Simulation summary

crystal  space group  case  theory  remark  result  expt.
arsenic selenide (As2Se3)  C2/m, No. 12  -1% axial strain in the [001] direction  PBE+D3(BJ)  -  cell length a 13.26 Å; unit-cell edge length b 3.759 Å; c 9.183 Å; crystallographic density D_x 5.642 g cm⁻³; mean nearest-neighbour distance 2.540 Å; d_min(As–first shell) 2.467 Å  As2Se3 (C2/m): a = 13.37, b = 3.73, c = 9.31 Å (powder, diffraction, on the paper's own axes); unstrained As2Se3 (amorphous, glass): density 4.64 g/cm³
ReMo3S4Se4  P3m1, No. 156  +1% equibiaxial strain in (0001)  PBE+D3(BJ)  -  cell length a 3.231 Å; c 24.56 Å; crystallographic density D_x 6.867 g cm⁻³; mean nearest-neighbour distance 2.445 Å; d_min(S–first shell) 2.371 Å; longest S bond length in the first coordination shell 2.412 Å  -
HfTi2O6  C222  -  DFT-PBE  -  volume 21.6 Å3/atom  -
antiperovskite InSc3N  -  -  DFT-PBEsol  -  Poisson's ratio (Voigt–Reuss–Hill average) 0.193; longitudinal wave velocity of the polycrystalline aggregate 6.788 km/s; shear sound speed (polycrystalline) 4.188 km/s; Debye temperature (elastic) 532.2 K  -
zirconium diselenide (ZrSe2)  P-3m1, No. 164  -1% axial strain in the [1-100] direction  DFT (LDA)  -  volume 23.7 Å3/atom  -
MnClI  -  sheet  DFT-HSE06  not the ground state  net spin moment 1.67 μ_B/atom  -
NiAl3  C2/m  -  EAM (force field)  -  volume 15.4 Å3/atom  -
In4PAs3  Pmm2, No. 25  +1.2% equibiaxial strain in (001)  GFN1-xTB (tight binding)  without LO-TO splitting  highest-frequency Γ mode without LO–TO splitting 324 cm^-1  -
Pb2FeSbO6  P4/mmm, No. 123  under 4 GPa  DFT-HSE06  -  maximum spin magnetic moment on a single atom 4.244 μ_B  -
HfZrSr2O6  Amm2, No. 38  under 2 GPa  GW (G0W0 from PBE)  -  calculated direct gap E_g,dir 5.504 eV  -
GeSiO4  Cmmm, No. 65  uniaxial [010] strain of +3%, laterally clamped  optB88-vdW  -  softest optical mode frequency at q = 0 (negative if unstable) 188.7 cm^-1  -
Hf3ZrO8  P-42m  -2% uniaxial strain along [001]  GLLB-SC  doubtful  orientationally averaged effective hole mass (harmonic average) 1.594 m₀  -